First-principles data

BaPd₂CTe (P4mm, tetragonal) by PBEsol -> cell parameter a 3.912 Å, cell parameter along the c axis 6.730 Å, theoretical density 7.898 g/cm³, ⟨d_NN⟩ 2.506 Å, minimum first-shell distance around Pd 2.146 Å, first-shell Pd bond distance (max.) 2.146 Å
TaNbP₂ (Pmm2, orthorhombic) by PBEsol -> cell parameter a 3.315 Å, b lattice parameter 3.316 Å, cell parameter along the c axis 11.28 Å, theoretical density 8.996 g/cm³, ⟨d_NN⟩ 2.514 Å, minimum first-shell distance around Nb 2.514 Å
AgCuCl2 (P3m1), +1.2% biaxial strain in the (0001) plane by PBE -> cell parameter a 3.985 Å, cell parameter along the c axis 6.832 Å, theoretical density 4.282 g/cm³, ⟨d_NN⟩ 2.404 Å, minimum first-shell distance around Cl 2.324 Å, first-shell Cl bond distance (max.) 2.564 Å
Y3TlZnP4 (P-43m), at 2 GPa by PBE -> cell parameter a 6.388 Å, theoretical density 4.207 g/cm³, ⟨d_NN⟩ 2.619 Å, minimum first-shell distance around Zn 2.494 Å, first-shell Zn bond distance (max.) 2.494 Å, relative volume change -4.539 %
LaYGa₂O₆ (P4/mmm, tetragonal), at 9 GPa by PBEsol -> cell parameter a 3.777 Å, cell parameter along the c axis 7.547 Å, theoretical density 7.146 g/cm³, ⟨d_NN⟩ 2.036 Å, minimum first-shell distance around O 1.864 Å, first-shell O bond distance (max.) 1.909 Å
PdNi (R3̄m, rhombohedral), +2% biaxial strain in the (0001) plane by PBEsol -> cell parameter a 2.709 Å, cell parameter along the c axis 12.34 Å, theoretical density 10.49 g/cm³, ⟨d_NN⟩ 2.584 Å, minimum first-shell distance around Pd 2.584 Å, first-shell Pd bond distance (max.) 2.709 Å
In₃GaTe₄ (P3m1, trigonal), -1% biaxial strain in the (0001) plane by r2SCAN+D3(BJ) -> cell parameter a 4.210 Å, cell parameter along the c axis 17.72 Å, theoretical density 5.645 g/cm³, ⟨d_NN⟩ 2.743 Å, minimum first-shell distance around Ga 2.608 Å, first-shell Ga bond distance (max.) 2.712 Å
Mg₂SeSO₂ (R3m, rhombohedral) by PBEsol -> cell parameter a 3.544 Å, cell parameter along the c axis 24.77 Å, theoretical density 3.542 g/cm³, ⟨d_NN⟩ 1.938 Å
InGa₃Sb₄ (P4̄3m, cubic) by PBE -> cell parameter a 6.313 Å, theoretical density 5.352 g/cm³, ⟨d_NN⟩ 2.721 Å, minimum first-shell distance around In 2.819 Å, first-shell In bond distance (max.) 2.819 Å
InNiZrF₇ (Cmcm, orthorhombic) by PBE+U -> cell parameter a 6.570 Å, b lattice parameter 11.33 Å, cell parameter along the c axis 8.092 Å
CdZn₄S₅ (R3m, rhombohedral), -1.2% biaxial strain in the (0001) plane by PBEsol -> cell parameter a 3.797 Å, cell parameter along the c axis 47.94 Å, theoretical density 4.447 g/cm³, ⟨d_NN⟩ 2.329 Å, minimum first-shell distance around Cd 2.462 Å, first-shell Cd bond distance (max.) 2.501 Å
SbVS4 (P63/mmc), no spin by PBE+D3(BJ) -> cell parameter a 3.369 Å, cell parameter along the c axis 23.26 Å, theoretical density 4.370 g/cm³, ⟨d_NN⟩ 2.503 Å
Zn3Sb2 (Pn-3m) by PBEsol -> cell parameter a 6.250 Å, theoretical density 5.981 g/cm³, ⟨d_NN⟩ 2.706 Å [experiment: Zn3Sb2 (orthorhombic): density 6.33 g/cm³]
Bi-IV, -1.5% biaxial strain in the (100) plane by PBEsol -> cell parameter a 11.44 Å, b lattice parameter 6.514 Å, cell parameter along the c axis 6.522 Å, theoretical density 11.42 g/cm³, ⟨d_NN⟩ 3.293 Å, minimum first-shell distance around Bi 3.241 Å [experiment: Bi (Cmce): a = 4.53, c = 4.87 Å (film, 1 layer, 295 K, STM, on the paper's own axes); unstrained Bi (phase not stated): density 9.8 g/cm³ (solid phase)]
Sr₂CoVO₆ (P4/mmm, tetragonal), at 16 GPa by PBEsol -> cell parameter a 3.723 Å, cell parameter along the c axis 7.293 Å, theoretical density 6.260 g/cm³, ⟨d_NN⟩ 1.979 Å, minimum first-shell distance around V 1.803 Å, first-shell V bond distance (max.) 1.862 Å
BaSrZr2O6 (Cmcm), +1.6% biaxial strain in the (001) plane by r²SCAN -> cell parameter a 8.436 Å, b lattice parameter 8.500 Å, cell parameter along the c axis 8.228 Å, theoretical density 5.667 g/cm³, ⟨d_NN⟩ 2.237 Å, minimum first-shell distance around O 2.088 Å
In4Te2SeS, sheet, -0.75% uniaxial strain along a shortest lattice vector by PBE -> cell parameter a 4.151 Å, b lattice parameter 7.249 Å, ⟨d_NN⟩ 2.725 Å, thickness d from the bottommost to the topmost atom 5.526 Å, minimum first-shell distance around Se 2.707 Å, first-shell Se bond distance (max.) 2.726 Å
In₂GaAl₃P₆ (P4̄m2, tetragonal), -3% biaxial strain in the (110) plane by PBEsol -> cell parameter a 3.958 Å, cell parameter along the c axis 16.30 Å, theoretical density 3.688 g/cm³, ⟨d_NN⟩ 2.377 Å, minimum first-shell distance around Ga 2.364 Å, first-shell Ga bond distance (max.) 2.364 Å
RuPtCuAl₃ (Pmmm, orthorhombic) by PBEsol -> cell parameter a 2.861 Å, b lattice parameter 4.127 Å, cell parameter along the c axis 8.087 Å, theoretical density 7.662 g/cm³, ⟨d_NN⟩ 2.473 Å
LuAl₃O₆ (R3, rhombohedral), -0.8% uniaxial strain along [1-100] by PBE -> cell parameter a 5.014 Å, cell parameter along the c axis 13.41 Å, theoretical density 5.970 g/cm³, ⟨d_NN⟩ 1.911 Å, minimum first-shell distance around Al 1.860 Å, first-shell Al bond distance (max.) 2.025 Å
β-ZnP₂O₆, +2% biaxial strain in the (001) plane by PBEsol -> cell parameter a 7.834 Å, b lattice parameter 7.817 Å, cell parameter along the c axis 16.27 Å, theoretical density 2.979 g/cm³, ⟨d_NN⟩ 1.566 Å, minimum first-shell distance around O 1.491 Å [experiment: ZnP2O6 (Cc): a = 7.635, b = 7.608, c = 16.335 Å (single crystal, 293 K, single-crystal X-ray diffraction, on the paper's own axes); unstrained ZnP2O6 (amorphous): density 2.88 g/cm³ (melt-quenched glass)]
PrCo₄In₈ (I4/mmm, tetragonal) by PBE -> cell parameter a 9.442 Å, cell parameter along the c axis 5.619 Å
HfTiGe₂O₈ (Immm, orthorhombic) by PBE -> cell parameter a 5.986 Å, b lattice parameter 6.527 Å, cell parameter along the c axis 6.633 Å, theoretical density 6.402 g/cm³, ⟨d_NN⟩ 1.948 Å
Au₂BiSbS₄ (Cc, monoclinic) by PBE -> cell parameter a 18.83 Å, b lattice parameter 4.214 Å, cell parameter along the c axis 14.26 Å, theoretical density 5.210 g/cm³, ⟨d_NN⟩ 2.395 Å, angle β between the conventional lattice vectors a and c 106.0 deg
Ba2ZrPbO6 (Fm-3m) by r²SCAN -> cell parameter a 8.489 Å, theoretical density 7.264 g/cm³, ⟨d_NN⟩ 2.275 Å, minimum first-shell distance around Ba 3.002 Å, first-shell Ba bond distance (max.) 3.002 Å
NaTaSO₂ (P4/mmm, tetragonal), -1% biaxial strain in the (110) plane by LDA -> cell parameter a 3.892 Å, cell parameter along the c axis 4.864 Å, theoretical density 6.042 g/cm³, ⟨d_NN⟩ 2.200 Å, minimum first-shell distance around Na 2.729 Å, first-shell Na bond distance (max.) 2.775 Å
Pt₂RuNiSi₄ (Pm, monoclinic), at 12 GPa by PBE -> cell parameter a 5.466 Å, b lattice parameter 3.216 Å, cell parameter along the c axis 6.097 Å, theoretical density 10.26 g/cm³, ⟨d_NN⟩ 2.366 Å, mean distance between the ruthenium site and the 10 closest atoms 2.612 Å
AlTaO4 (P-4m2), at 4.5 GPa by PBEsol -> cell parameter a 3.369 Å, cell parameter along the c axis 5.051 Å, theoretical density 7.878 g/cm³, ⟨d_NN⟩ 1.905 Å, minimum first-shell distance around O 1.902 Å, first-shell O bond distance (max.) 1.907 Å [experiment: AlTaO4 (alumotantite, Pbcn) at ambient pressure: density 7.47 g/cm³]
Li₂SrSnS₄ (I4̄2m, tetragonal), at 1 GPa by PBEsol -> cell parameter a 6.615 Å, cell parameter along the c axis 7.727 Å, theoretical density 3.423 g/cm³, ⟨d_NN⟩ 2.484 Å, minimum first-shell distance around Li 2.435 Å, first-shell Li bond distance (max.) 2.435 Å [experiment: Li2SrSnS4 (tetragonal, I-42m) at ambient pressure: density 3.296 g/cm³ (calculated from X-ray cell); Li2SrSnS4 (I-42m) at ambient pressure: a = 6.659, c = 7.918 Å (296 K, diffraction)]
LaYO3 (P3m1), at 2.5 GPa by PBEsol -> cell parameter a 3.765 Å, cell parameter along the c axis 5.845 Å, theoretical density 6.382 g/cm³, ⟨d_NN⟩ 2.298 Å, minimum first-shell distance around Y 2.194 Å, first-shell Y bond distance (max.) 2.219 Å
LaFeS3 (Pm-3m) by PBE -> cell parameter a 4.588 Å, theoretical density 5.001 g/cm³, ⟨d_NN⟩ 2.484 Å
Sn₄C₃Ge (P3m1, trigonal), at 8 GPa by rev-vdW-DF2 -> cell parameter a 3.609 Å, cell parameter along the c axis 12.50 Å, theoretical density 6.872 g/cm³, ⟨d_NN⟩ 2.213 Å, minimum first-shell distance around C 2.161 Å, first-shell C bond distance (max.) 2.191 Å